First-principles data

When Hf₂ZrO₆ (C222, #21) is calculated with DFT-PBEsol (remark: without LO-TO splitting), the highest zone-center phonon is 951 cm⁻¹. When MnNaO₂ (P1̄, #2) is calculated with DFT-PBEsol, the magnetic moment is 0.00 μB per atom. When GeNbCSn (P3m1, #156) is calculated with DFT-r2SCAN, the density of states within about 0.2 eV of the Fermi level is 0.622 states/eV per atom and the mean Fermi velocity is 3.934 10⁵ m/s. When AgNaCl₂ (P4/mmm, #123) (+1.6% biaxial strain parallel to (110)) is calculated with DFT-PBE, the volume is 23.2 Å³ per atom. When AlCuRh (Fmmm, #69) is calculated with MACE-MPA-0 (machine-learned potential), the lowest optical phonon at the zone centre (negative if imaginary) is -141.6 cm⁻¹. We ran DFT-PBE on Co₃Pt₂Fe₃ (P4̄m2, #115) (+1% biaxial strain in (001), no Poisson relaxation) and found that its density of states within about 0.2 eV of the Fermi level is 0.995 states/eV per atom, its spin polarisation near the Fermi level is -64.23 %, its largest spin moment on one atom is 2.829 μB and its mean in-plane stress, positive in tension is 4.060 GPa. When Hf₂SrBaO₆ (P4/mmm, #123) (-3% biaxial strain parallel to (001)) is calculated with HSE06@PBE, the calculated smallest direct gap is 5.610 eV. When TaCu₃Se₃S (R3m, #160) is calculated with PET-OMat-S (machine-learned potential), the volume is 22.7 Å³ per atom. We ran DFT (LDA) on Pt₃Co₃Fe₂ (P4mm, #99) (+0.5% [100] uniaxial strain) and found that its density of states within about 0.2 eV of the Fermi level is 0.894 states/eV per atom, its spin polarisation near the Fermi level is -27.64 % and its largest spin moment on one atom is 2.925 μB. We ran DFT-PBE on RuMgO₃ (C2/c, #15) and found that its volume is 11.7 Å³ per atom. We ran MACE-MPA-0 (machine-learned potential) on FePtNi2 (P-6m2) and found that its volume is 12.7 Å³ per atom. When FeCuSe₂ (P3m1, #156) (-1.5% biaxial strain parallel to (0001)) is calculated with DFT-PBE, the lattice constant a is 3.847 Å, the lattice constant c is 6.601 Å, the density is 5.443 g/cm³, the mean distance to the nearest neighbour is 2.371 Å, the shortest distance from Se to its first shell of neighbours is 2.338 Å and the longest distance from Se to its first shell of neighbours is 2.422 Å. Experiment gives unstrained FeCuSe2 (eskebornite, Pm-3m) a density of 5.35 g/cm³ (directly measured). We ran DFT (LDA) on NbTaK₂O₆ (P4/mmm, #123) (+1.5% [100] uniaxial strain) and found that its volume is 12.5 Å³ per atom. We ran PET-OMat-S (machine-learned potential) on TiCoPr₂O₆ (Fm3̄m, #225) and found that its bulk modulus is 161 GPa. We ran DFT-PBEsol on ZnGaInO₄ (R3m, #160) (-1% [0001] uniaxial strain) (remark: doubtful) and found that its hole mass (harmonic mean over directions) is 1.024 m_e. We ran HSE06@PBE on SnSi₅ (P3m1, #156) and found that its calculated smallest direct gap is 0.995 eV. We ran MACE-MPA-0 (machine-learned potential) on Be₃HgS₃Se (P3m1, #156) and found that its elastic constant C44 is 32.03 GPa, its Poisson's ratio (Hill average) is 0.289, its longitudinal speed of sound in a polycrystal is 5.137 km/s, its transverse speed of sound in a polycrystal is 2.799 km/s and its elastic Debye temperature is 354.6 K. We ran SCAN on InAg (P3m1, #156) (+2.4% biaxial strain parallel to (0001)) (remark: doubtful: the k-mesh, or the interpolation on it, may be too coarse) and found that its density of states within about 0.2 eV of the Fermi level is 0.330 states/eV per atom. When 2H-ZnSe is calculated with PBE+D3(BJ), the volume is 22.7 Å³ per atom. In the lab, it shows a volume of 22.39 Å³/atom (diffraction). We ran DFT-PBEsol on HgZnSeTe (Pmm2) and found that its volume is 28.3 Å³ per atom. We ran DFT-r2SCAN on V₂BaO₆ (C222, #21) and found that its largest spin moment on one atom is 0.000 μB. When GaInO₃ (Cm, #8) (+0.75% [010] uniaxial strain) is calculated with PBE0@PBE, the calculated band gap is 3.76 eV. Experimentally, unstrained GaInO3 (β-Ga2O3 type, C2/m) has a band gap of 3.3 eV (approximate). When ordered KCl₀.₅Br₀.₅ (P4/mmm, #123) (under 1.5 GPa) is calculated with SCAN, the hole mass (harmonic mean over directions) is 1.313 m_e. When ZrN (P6₃/mmc, #194) (+0.5% [0001] uniaxial strain) is calculated with SevenNet-l3i5 (machine-learned potential) (remark: without LO-TO splitting), the highest zone-center phonon is 731 cm⁻¹.